* ordered CsCl₀.₅I₀.₅ in P4/mmm, No. 123: DFT-PBEsol length of lattice vector a 5.190 Å, c-axis lattice parameter 7.345 Å, density 3.594 g cm⁻³, mean NN distance 3.670 Å, mean bond length at the Cs site for 6-fold coordination 3.671 Å
* Ge₄Pt in P4/nbm, No. 125, (100) surface, d_slab = 12.0 Å: rev-vdW-DF2 surface energy σ 0.96 J/m^2
* GeSiO4 in P2/c, (001) surface, 9.3 Å film: DFT-PBE electron affinity (EA) 4.31 eV
* MoO₈V₂, atomically thin sheet: r2SCAN+D3(BJ) (remark: doubtful) IP 8.74 eV
* Se₄SnZr in P-3m1, No. 164, Ga(Sn), 1/4 substitution: SevenNet-0+D3(BJ) (machine-learned potential) energy of substitution 0.01 eV
* GeMg₄O₈Si in Ima2, No. 46, Cu(Mg) (site 1 of 4), 1/8 substitution: DFT-PBE (remark: doubtful) net spin magnetisation per cell 1 μ_B
* ordered MgS₀.₅Se₀.₅ in R-3m, No. 166, (11-20) surface, d_slab = 5.6 Å: RPBE electron affinity (EA) 4.10 eV
* Cd₃Pb₃S₂SeTe₃ in Cm, No. 8: DFT-PBE (remark: doubtful: the gap is so narrow that the bands may be inverted) hole eff. mass (directional harmonic avg.) 0.467 mₑ
* Cs4Na3LiSi2O8 in P1: MACE-MPA-0 (machine-learned potential) atomic volume 18.6 Å3/atom
* AsGa₄P₂Sb in R3m, No. 160, Se(Sb), 1/4 substitution: DFT-PBE length of lattice vector a 4.063 Å, c-axis lattice parameter 39.74 Å, ⟨d⟩ from the doped site to its 4 NNs 2.597 Å, relative change in volume per atom -0.336 %
* cuprite (Cu₂O), (111) surface, d_slab = 9.7 Å: DFT-PBEsol electron affinity (EA) 4.28 eV; vs experiment: Cu2O (cuprite, Pn-3m): electron affinity 3.2 eV
* umangite (Cu₃Se₂), (100) surface, d_slab = 9.4 Å: DFT-PBEsol mean NN distance 2.338 Å, height difference between the highest and lowest nuclei in the film 9.132 Å, minimum nearest-neighbour distance 2.296 Å
* Mg₃O₂Se in P-3m1, No. 164: DFT-PBEsol calculated HOMO-LUMO gap 0.000 eV
* MgCd3Zn2S6 in P3m1: DFT-PBE calculated widest DOS gap near the Fermi level E_F 1.444 eV, calculated HOMO-LUMO gap 1.444 eV
* Ga₂MnS₄ in I-4, No. 82, Zn(Ga) (site 2 of 2), 25% Zn doping: PBEsol+U net spin magnetisation per cell 9 μ_B, highest spin magnetic moment among all atomic sites 4.110 μ_B
* BiS₃Sb, atomically thin sheet: DFT-HSE06 calculated widest DOS gap near the Fermi level E_F 1.427 eV, calculated HOMO-LUMO gap 1.427 eV
* Hf2CSi in Pmn21, (100) surface, 8.0 Å film: DFT-PBEsol calculated energy band gap 0.00 eV
* antifluorite Rb2Se in Fm-3m, (110) surface, 17.2 Å film: DFT-PBE surface energy σ 0.21 J/m^2
* Ba₂LaO₆Sb in C2/m, No. 12, (010) surface, d_slab = 6.1 Å: PBE+D3(BJ) IP 4.23 eV
* CuSe in F-43m, No. 216, (110) surface, d_slab = 7.6 Å: DFT-PBEsol mean NN distance 2.284 Å, height difference between the highest and lowest nuclei in the film 6.102 Å, minimum nearest-neighbour distance 2.270 Å
* ordered Sn₀.₁Ge₀.₆Si₀.₃ in R3m, No. 160, neutral Sn(Ge) (site 6 of 6), 30 atoms/cell: DFT-r2SCAN avg. 1NN radial relaxation around the defect (+ outward, − inward) 0.131 Å, displacement d_max of the most displaced host atom 0.171 Å
* Ge₂W in I4/mmm, No. 139, (100) surface, d_slab = 5.0 Å: DFT-PBEsol (remark: doubtful) electronic DOS in a window of about ±0.2 eV centered on the Fermi energy 0.508 states/eV per atom
* GaAl in Aem2, Pb substituting for Ga, 1 in 16: DFT-PBE energy of substitution 0.62 eV
* AsGa₃PSb in P3m1, No. 156, (11-20) surface, d_slab = 4.1 Å: DFT-r2SCAN (remark: doubtful: it includes the strain energy of another functional's geometry) surface energy σ 0.49 J/m^2